zincblende beryllium oxide
functional: r2SCAN+D4
bulk modulus: 223 GPa
experiment: BeO (P63mc): bulk modulus = 224.4 GPa

CoAgCu₂ (space group P2/m, No. 10)
functional: EAM (force field)
bulk modulus: 126 GPa

ZrTa₂Nb₂N₅ (space group R3m, No. 160)
functional: PET-OMat-S (machine-learned potential)
bulk modulus: 279 GPa

Hf₃Zr₂N₅ (space group R3̄m, No. 166)
functional: MACE-MPA-0 (machine-learned potential)
bulk modulus: 264 GPa

wurtzite cadmium telluride
functional: r2SCAN+SOC
bulk modulus: 40 GPa
experiment: CdTe (F-43m): bulk modulus = 42.1 GPa

InGa₂Sb₃ (space group P3m1, No. 156)
functional: DFT-LDA
bulk modulus: 52 GPa

Hg5S3Se2 (space group I-4m2), on the lattice of Cd5S3Se2
functional: PET-OMat-S (machine-learned potential)
bulk modulus: 53 GPa

SiGe (space group Cm, No. 8)
functional: DFT (PBEsol)
bulk modulus: 82 GPa

TiCuInAl (space group P4mm, No. 99)
functional: PET-OMat-S (machine-learned potential)
bulk modulus: 101 GPa

Cd₂MgSSe₂ (space group I4̄m2, No. 119)
functional: SevenNet-l3i5 (machine-learned potential)
bulk modulus: 48 GPa

Ta₃NbC₄ (space group Pmmm, No. 47)
functional: PET-MAD-S 1.6 (machine-learned potential)
bulk modulus: 247 GPa

cubic cesium lead chloride, under 2 GPa
functional: PET-MAD-S 1.6+D3(BJ) (machine-learned potential)
bulk modulus: 34 GPa
experiment: CsPbCl3 (cubic perovskite, Pm-3m) at ambient pressure: bulk modulus = 20.5 GPa (single crystal, 323 K, adiabatic, Hill average from single-crystal elastic constants, ultrasonic pulse)